compound	space group	system	functional	remark	result	experiment
Al1 H1 Li1 O5 P1	P1̄	-	r²SCAN+D3	-	ε∞ 2.65	-
PbCuAsS3	Pmn21	on the r2SCAN structure	HSE06 with spin-orbit coupling	-	computed bandgap energy 1.25 eV	band gap 1.31 eV (orthorhombic)
Na2O2	P-62m	-	r²SCAN0	-	computed bandgap energy 5.21 eV	-
KBaB5O9	P21/c	-	B3LYP	-	computed bandgap energy 6.83 eV	-
gamma-CuI	F-43m	-	revPBE	-	cell parameter a 6.161 Å	a = 6.059 Å (marshite)
A15 Nb₃Au	-	-	revPBE	-	sound velocity, longitudinal 4.86 km/s; shear wave velocity 2.35 km/s; θD 292 K	Debye temperature 280 K (A15, calorimetric)
Mo5Ge3	P63/mcm	-	RPBE	-	Mo spin moment 0.00 Bohr magnetons	-
wulfenite (PbMoO₄)	I4₁/a	geometry from r2SCAN plus rVV10 nonlocal correlation	r2SCAN	-	ε∞ 5.03	-
Sr2CuO2Cl2	I4/mmm	-	r²SCAN+D4	in its own antiferromagnetic order	net spin moment 0.00 Bohr magnetons per atom	-
rock-salt YbP	-	-	vdW-DF-cx	-	bulk modulus B 72 GPa	bulk modulus 104 GPa (295 K, synchrotron powder X-ray diffraction under pressure)
B1 RbI	-	-	BEEF-vdW	without LO-TO splitting	highest Γ-point phonon frequency 68 cm-1	RbI (Fm-3m): highest zone-centre phonon 76 cm⁻¹ (film, far-infrared transmission)
Ca1 N2 Zn2	P3̄m1	-	optB88-vdW	-	formation energy -0.57 eV/atom	-
cubic perovskite KMnF₃	Pm3̄m	-	PBE+D3	-	bulk modulus B 62 GPa	bulk modulus 63.22 GPa (perovskite, single crystal, 298 K, isothermal, ultrasonic pulse)
Hg1 O4 S1	Pmn2₁	-	BLYP	-	average volume per atom 15.5 Å³/atom	volume 12.65 Å³/atom (diffraction)
Bi2 Pb1 S4	Pnma	-	revTPSS	-	average volume per atom 24.9 Å³/atom	volume 25.19 Å³/atom (diffraction)
Ba1 In2 La2 S7	Pbam	-	B3LYP	-	average volume per atom 26.1 Å³/atom	-
NaCl-type SrTe	-	geometry from r2SCAN plus rVV10 nonlocal correlation	DD-RSH-CAM with spin-orbit coupling	-	computed Eg (direct) 3.48 eV	smallest direct gap 3.6 eV (optical spectroscopy)
Ca3 Li1 O6 Os1	R3̄c	-	optB88-vdW	-	average volume per atom 12.1 Å³/atom	volume 12.17 Å³/atom (290 K, diffraction)
Heusler Ni2TiGa	Fm-3m	-	PBE0	-	net spin moment 0.17 Bohr magnetons per atom	-
As1 Rb3 S11 Ta2	Cc	-	rVV10	-	cell parameter a 14.661 Å; lattice parameter b 12.825 Å; c 9.624 Å; angle between the a and c axes 99.78 degrees	-
cubic ZrC	-	-	PET-OMat (a learned potential that was trained on PBE), at its own relaxed structure and not DFT's	-	average volume per atom 13.1 Å³/atom	volume 12.98 Å³/atom (298 K, diffraction)
rock-salt EuTe	-	-	revPBE+D3	-	net spin moment 3.50 Bohr magnetons per atom	-
rock-salt NaF	Fm3̄m	-	BEEF-vdW	without LO-TO splitting	highest Γ-point phonon frequency 224 cm-1	highest zone-centre phonon 250.5 cm⁻¹
Ba2 Cu3 Na1 S5	C2/m	structure from r2SCAN relaxation	HSE06 with spin-orbit coupling	-	computed bandgap energy 1.56 eV	-